Within PBEsol, Ga4PAs3 (P3m1) is found to have an average volume per atom of 22.0 Å³ per atom.
Within AM05, NbTi2InB (P4/mmm) is found to have an average DOS within approximately ±0.2 eV of the Fermi level of 0.751 states/eV per atom.
MgCd2STe2 (C2) was studied in HSE06, where its calculated energy band gap equals 1.24 eV.
CuAlF6 (R-3) was studied in HSE06 (remark: without LO-TO splitting), where its highest phonon wavenumber at q = 0 (without LO–TO splitting) equals 657 cm⁻¹.
ordered AlAs0.2Sb0.8 (R3m) (external pressure of 6 GPa) was studied in GAM, where its minimum optical phonon frequency ω_min at the Γ point (imaginary modes negative) equals 34.78 cm⁻¹.
barium orthosilicate (Ba2SiO4) (I4/mmm) was studied in vdW-DF, where its calculated energy band gap equals 3.45 eV.
Rb2SnBrI3 (Immm) (lattice parameters set to Cs2SnBrI3 values) was studied in evGW@r2SCAN, where its calculated energy band gap equals 2.30 eV.
LaSc3 (Cmmm) was studied in MACE-MPA-0 (machine-learned potential), where its K0 equals 47 GPa.
Within HSE06, NaCaCdInBr6 (R3) is found to have a K0 of 23 GPa.
Within r²SCAN, K4CdAs2 (R-3m) (lattice parameters set to K4CdP2 values) is found to have a mean nearest-neighbour distance of 2.941 Å and an average distance from the As site to its first coordination shell of 2.462 Å.
Within HSE06, Ge3Si3C2 (Cm) is found to have a calculated energy band gap of 0.00 eV.
Within HSE06, Cd3PbSTe3 (P3m1) is found to have a calculated minimum direct band gap of 1.231 eV and a hole effective mass mh* harmonically averaged over directions of 0.380 m0.
HfTiPd (P4/nmm) was studied in HSE06 (remark: without LO-TO splitting), where its highest phonon wavenumber at q = 0 (without LO–TO splitting) equals 306 cm⁻¹.
Within PBEsol+D3(BJ), ordered Mg0.5Zn0.5Te (P-4m2) (+2.4% [001] uniaxial strain) is found to have an average volume per atom of 29.5 Å³ per atom.
InAlGa2N3As (Pm) was studied in r²SCAN, where its average of the 4 shortest interatomic distances from the N site equals 2.057 Å.
Sn5Se6 (C2/m) was studied in r²SCAN, where its a-axis length equals 7.187 Å, its b equals 12.44 Å, its unit-cell parameter c equals 7.205 Å, its ρ equals 5.820 g/cc, its mean nearest-neighbour distance equals 2.852 Å and its lattice angle β of the conventional cell equals 109.0 degrees.
Within PBEsol, MgHg3S3Se (R3m) (remark: without LO-TO splitting) is found to have a highest phonon wavenumber at q = 0 (without LO–TO splitting) of 339 cm⁻¹.
Within r²SCAN, MgIn2GeO6 (R3) is found to have an average electron effective mass of 0.26 m0.
Within MACE-MPA-0 (machine-learned potential), Zn2OS (I-42d) is found to have a minimum optical phonon frequency ω_min at the Γ point (imaginary modes negative) of 94.46 cm⁻¹.
Within HSE06, BaCa2LaAu (P4/mmm) is found to have a calculated energy band gap of 0.00 eV.
Lu2PdPtP2 (Cm) was studied in HSE12s, where its calculated energy band gap equals 0.00 eV.
Within SevenNet-0 (machine-learned potential), SrMg3SnN4 (Cm) (+0.75% biaxial strain parallel to (001)) is found to have a minimum optical phonon frequency ω_min at the Γ point (imaginary modes negative) of 60.40 cm⁻¹.
Li2TlAsI6 (R-3) (-1% [0001] uniaxial strain) was studied in MACE-MPA-0 (machine-learned potential), where its average volume per atom equals 39.4 Å³ per atom.
TiMoReS6 (Cm) (at 4.5 GPa) was studied in BEEF-vdW, where its average volume per atom equals 17.2 Å³ per atom.
Within PET-OMat-S (machine-learned potential), K3Pr2YS6 (C2/m) is found to have a transverse sound velocity vt of the polycrystalline aggregate of 2.730 km/s and a Debye temperature from elastic constants of 297.1 K.
HfCo3Zn2 (P4/mmm) (lattice parameters set to VCo3Zn2 values) was studied in r²SCAN, where its minimum optical phonon frequency ω_min at the Γ point (imaginary modes negative) equals 114.8 cm⁻¹.
Nb2TaVC2 (Cm) was studied in PBEsol, where its minimum optical phonon frequency ω_min at the Γ point (imaginary modes negative) equals 141.4 cm⁻¹, its e-ph coupling constant equals 0.205 and its electron mean free path λ (300 K) equals 11.81 nm.
Within r²SCAN, TiAu4 (I4/m) (uniaxial [100] strain of +1.5%, laterally clamped) (remark: without LO-TO splitting) is found to have a highest phonon wavenumber at q = 0 (without LO–TO splitting) of 197 cm⁻¹.
Within r²SCAN, Sr4SSe3 (Cmmm) is found to have a heat of formation of -2.40 eV/atom.
Experimentally, Na2S (Fm-3m) has a = 6.539 Å (antifluorite) and a density of 1.856 g/cm³ (C1). Within PBEsol, antifluorite sodium sulfide (Fm-3m) is found to have an a-axis length of 6.491 Å, a ρ of 1.896 g/cc, a mean nearest-neighbour distance of 2.811 Å and an average distance between S and its 8 nearest neighbours of 2.811 Å.
Within PBEsol, MgCd2Hg2Te5 (R3m) (+1% biaxial strain parallel to (0001)) (remark: without LO-TO splitting) is found to have a highest phonon wavenumber at q = 0 (without LO–TO splitting) of 251 cm⁻¹.
In experiments on Ge0.25Si0.75 (diamond-type random alloy, Fd-3m), the highest zone-centre phonon is 502 cm⁻¹ (film, 300 K, Raman scattering). ordered Ge0.25Si0.75 (Pmmn) was studied in GFN1-xTB (tight binding) (remark: without LO-TO splitting), where its highest phonon wavenumber at q = 0 (without LO–TO splitting) equals 435 cm⁻¹.